Within rVV10, ZrPtS4 (P2/m) is found to have a V/N of 21.1 Å³ per atom. Within PBEsol, LuScSi (I4/mmm, #139) (biaxial ε∥ = -3%, (001) plane) is found to have a V/N of 20.1 Å³ per atom. RhGe₂ (Fm3̄m, #225) was studied in PBEsol, where its V/N equals 16.8 Å³ per atom. Within vdW-DF-cx, BaLuP₂O₈ (P3̄m1, #164) is found to have a V/N of 15.6 Å³ per atom. Mg₃PN₃ (P6₃/mmc, #194) (at 4.5 GPa) was studied in AM05, where its V/N equals 12.8 Å³ per atom. Within r2SCAN+rVV10, Mn₂FePt₉ (P3̄m1, #164) is found to have a V/N of 14.7 Å³ per atom. Sr5Ag (P4/mmm) (-2% biaxial strain in the (100) plane) was studied in LDA, where its V/N equals 38.2 Å³ per atom. Sc₄SbS₂ (Cmcm, #63) (biaxial ε∥ = -3%, (001) plane) was studied in HISS, where its V/N equals 19.5 Å³ per atom. Experiment gives ZnO (P63mc) a volume of 11.90 Å³/atom (293 K, diffraction). Within WC, zinc(II) oxide (ZnO) (I4/m, #87) is found to have a V/N of 14.2 Å³ per atom. B20 RuGe (P213) (+0.75% uniaxial strain along [001]) was studied in r2SCAN, where its V/N equals 14.3 Å³ per atom. Hf4Se3S (C2) was studied in PBEsol, where its V/N equals 18.3 Å³ per atom. In experiments on AgGaSe2 (I-42d), the volume is 24.42 Å³/atom (diffraction). silver gallium diselenide (AgGaSe₂) (Aem2, #39) was studied in MACE-MPA-0 (machine-learned potential), where its V/N equals 26.2 Å³ per atom.